Measurements on Li2CO3 (C2/c) find a = 8.361, b = 4.977, c = 6.196 Å (298 K, neutron powder diffraction, on the paper's own axes) and a density of 2.11 g/cm³ (monoclinic). DFT (PBEsol) predicts that zabuyelite (lithium carbonate) has a lattice constant a of 8.353 Å, a lattice constant b of 4.990 Å, a lattice constant c of 6.138 Å, a density of 2.108 g/cm³, a mean distance to the nearest neighbour of 1.492 Å and a β of the conventional cell of 114.5 °.
r2SCAN meta-GGA gives a substitutional Bi impurity at the Sn site (Bi_Sn) in ordered Sn0.25Ge0.75 (No. 187) (25% Bi) a lattice constant a of 4.185 Å, a lattice constant c of 14.01 Å, a mean distance from the doped site to its 4 nearest neighbours of 2.849 Å and a change in volume per atom of 2.843 %.
DFT (PBE) predicts that a substitutional Bi impurity at the Y site (Bi_Y) in Al2YLaO6 (No. 155) (1 in 4) has a lattice constant a of 5.376 Å, a lattice constant c of 13.04 Å, a mean distance from the doped site to its 3 nearest neighbours of 2.380 Å and a change in volume per atom of 0.764 %.
r2SCAN meta-GGA gives P substituting for O (next to 3 Sn) in Zn2Sn3O8 (P63mc) (1 in 16) a lattice constant a of 6.305 Å, a lattice constant c of 9.453 Å, a mean distance from the doped site to its 3 nearest neighbours of 2.508 Å and a change in volume per atom of 2.871 %.
r2SCAN meta-GGA predicts that a substitutional N impurity at the O site (N_O) in Pb2Ag5O6 (No. 162) (5.56% N) has a lattice constant a of 5.943 Å, a lattice constant c of 6.449 Å, a mean distance from the doped site to its 4 nearest neighbours of 2.169 Å and a change in volume per atom of -0.604 %.
DFT (PBEsol) predicts that a substitutional B impurity at the N site (B_N) (site 2 of 2) in delta-molybdenum mononitride (No. 186) (12.5% B) has a lattice constant a of 5.703 Å, a lattice constant c of 5.658 Å, a mean distance from the doped site to its 6 nearest neighbours of 2.179 Å and a change in volume per atom of 1.246 %.
DFT (PBE) gives Sc substituting for Zr in ZrN (I4/mmm) (under +3% of biaxial strain in the (001) plane, 1 in 16) a lattice constant a of 3.348 Å, a lattice constant c of 4.537 Å, a mean distance from the doped site to its 6 nearest neighbours of 2.320 Å and a change in volume per atom of -0.090 %.
DFT (PBEsol) predicts that a substitutional Hf impurity at the Sb site (Hf_Sb) in a sheet of GeBiSbTe4 (1 in 4) has a lattice constant a of 4.216 Å, a height between the outermost atoms of 11.01 Å, a mean distance from the doped site to its 6 nearest neighbours of 2.888 Å and a change in area per atom of -0.060 %.
DFT (PBEsol) gives a substitutional I impurity at the Cl site (I_Cl) in a sheet of zirconium nitride chloride (ZrNCl) (1 in 8) a lattice constant a of 3.601 Å, a height between the outermost atoms of 6.638 Å, a mean distance from the doped site to its 6 nearest neighbours of 3.237 Å and a change in area per atom of 0.566 %.
In experiments on CdTe (F-43m), a = 6.481 Å (zincblende, 300 K) and the density is 5.87 g/cm³ (cubic, 300 K). DFT-LDA gives cadmium telluride (CdTe) a lattice constant a of 6.423 Å, a density of 6.018 g/cm³, a mean distance to the nearest neighbour of 2.781 Å and a mean distance from Te to its 4 nearest neighbours of 2.781 Å.
DFT (PBEsol) predicts that a substitutional Sc impurity at the Al site (Sc_Al) in CsCl-type PdAl (1 in 16) has a lattice constant a of 3.058 Å, a mean distance from the doped site to its 8 nearest neighbours of 2.706 Å and a change in volume per atom of 1.495 %.
DFT (PBE) gives Zn6S5Te (P3m1) a lattice constant a of 3.936 Å and a lattice constant c of 19.39 Å.
When ZrCl3 (P63/mcm) is measured, a = 6.383, c = 6.139 Å. PBE+D3(BJ) gives zirconium trichloride (ZrCl3) (No. 193) a lattice constant a of 6.307 Å and a lattice constant c of 5.997 Å.
In the lab, Li2SiO3 (Cmc21) shows a = 9.36, b = 5.395, c = 4.675 Å (diffraction, on the paper's own axes) and a density of 2.52 g/cm³. r2SCAN meta-GGA predicts that lithium metasilicate (Li2SiO3) (No. 36) has a lattice constant a of 9.352 Å, a lattice constant b of 5.353 Å, a lattice constant c of 4.654 Å, a density of 2.564 g/cm³, a mean distance to the nearest neighbour of 1.718 Å and a shortest distance between two atoms of 1.596 Å.
PBE+D3(BJ) predicts that NbTaS2Se2 (No. 156) has a lattice constant a of 3.360 Å and a lattice constant c of 23.92 Å.
PBE+D3(BJ) gives a substitutional P impurity at the S site (P_S) (next to 2 Pt and 1 Ta) in Pt3TaS2Se6 (No. 6) (1 in 6) a lattice constant a of 8.172 Å, a lattice constant b of 3.624 Å, a lattice constant c of 8.192 Å, a mean distance from the doped site to its 3 nearest neighbours of 2.436 Å and a change in volume per atom of -1.473 %.
r2SCAN meta-GGA predicts that a substitutional Bi impurity at the Pb site (Bi_Pb) (site 3 of 3) in Pb6SeTe5 (No. 164) (1 in 18) has a lattice constant a of 4.565 Å, a lattice constant c of 22.59 Å, a mean distance from the doped site to its 6 nearest neighbours of 3.105 Å and a change in volume per atom of -0.066 %.
DFT (PBE) gives a (010) film of TiPtSi2 (about 9 Å thick (on the ordered crystal's own axes)) a lattice constant a of 3.842 Å, a lattice constant b of 6.663 Å, a mean distance to the nearest neighbour of 2.420 Å and a height between the outermost atoms of 8.819 Å.
As measured, SnFe2V (Fm-3m) has a = 5.959 Å (diffraction). DFT (PBEsol) predicts that L21 SnFe2V (remark: not the ground state) has a lattice constant a of 5.912 Å.
DFT (PBEsol) predicts that a substitutional Ni impurity at the Cu site (Ni_Cu) (9-fold site) in cuprostibite (dicopper antimonide) (1 in 16) has a lattice constant a of 3.925 Å, a lattice constant c of 6.072 Å, a mean distance from the doped site to its 9 nearest neighbours of 2.631 Å and a change in volume per atom of -0.863 %.
DFT (PBEsol) gives a substitutional Fe impurity at the Ni site (Fe_Ni) in NiVSi (No. 216) (25% Fe) a lattice constant a of 5.401 Å, a mean distance from the doped site to its 8 nearest neighbours of 2.316 Å and a change in volume per atom of -1.092 %.
When Sr3CrN3 (P63/m) is measured, a = 7.724, c = 5.249 Å (single crystal, single-crystal X-ray diffraction). DFT (PBE) predicts that Sr3CrN3 (P63/m) has a lattice constant a of 7.819 Å, a lattice constant c of 5.244 Å, a density of 4.269 g/cm³, a mean distance to the nearest neighbour of 2.133 Å and a shortest distance between two atoms of 1.726 Å.
r2SCAN meta-GGA predicts that a substitutional N impurity at the C site (N_C) (site 2 of 2) in Al2Ta3Zr3C4 (No. 164) (25% N) has a lattice constant a of 3.183 Å, a lattice constant c of 19.52 Å, a mean distance from the doped site to its 6 nearest neighbours of 2.272 Å and a change in volume per atom of -1.331 %.
DFT (PBE) gives a substitutional Sb impurity at the In site (Sb_In) in In3La (No. 221) (8.33% Sb) a lattice constant a of 4.800 Å, a mean distance from the doped site to its 12 nearest neighbours of 3.405 Å and a change in volume per atom of 0.285 %.